[DFT (r2SCAN)] NiCuAl(11-20) surface [P3m1], t_film = 6.7 Å (remark: doubtful: it includes the strain energy of another functional's geometry): surface formation energy = 1.8 J/m2
[DFT-PBE] CrB-type YGe: lattice parameter along the a axis = 4.286 angstrom, lattice constant b = 10.76 angstrom, c-axis length = 3.967 angstrom, D_calc = 5.867 g/cc, average nearest-neighbour interatomic distance = 2.837 angstrom, min. internuclear distance = 2.699 angstrom [lab value: a = 4.262, b = 10.694, c = 3.941 Å (powder, diffraction, on the paper's own axes)]
[HSE03] ordered In0.375Al0.375Ga0.25As [Pm] (remark: doubtful: it includes the strain energy of another functional's geometry): In3Ga5As8–In3Al5As8 mixing energy (Amm2 endmembers as reference) = -0.009 meV per atom
[LAK] Si5C3 [P-43m], manganese replacing silicon (Mn_Si) (next to 4 Si), 1 in every 20 substituted (remark: doubtful: the moment doesn't fit the electron count, so bands are partly filled on this k-mesh): theoretical energy gap between occupied and unoccupied states = 0.000 eV
[DFT-PBEsol] Ga2NP(11-20) surface [R3m], t_film = 5.3 Å: surface formation energy = 0.8 J/m2
[MACE-MPA-0+D3(BJ) (machine-learned potential)] Cd3ZnTe2Se2 [Cmm2], neutral Cd vacancy (site 1 of 2), 32-atom cell, from the pure elements: defect formation energy = 1.5 eV
[DFT-PBEsol] MgNiTi2O6 [R3], neutral magnesium monovacancy (V_Mg), cell size N_atoms = 40: theoretical width of the largest electronic gap close to EF = 0.469 eV, theoretical energy gap between occupied and unoccupied states = 0.000 eV
[DFT (LDA)] wurtzite BN(10-10) surface, t_film = 6.6 Å: theoretical band gap = 4.3 eV [lab value: bulk BN (hexagonal, P63/mmc): band gap = 5.9 eV (direct)]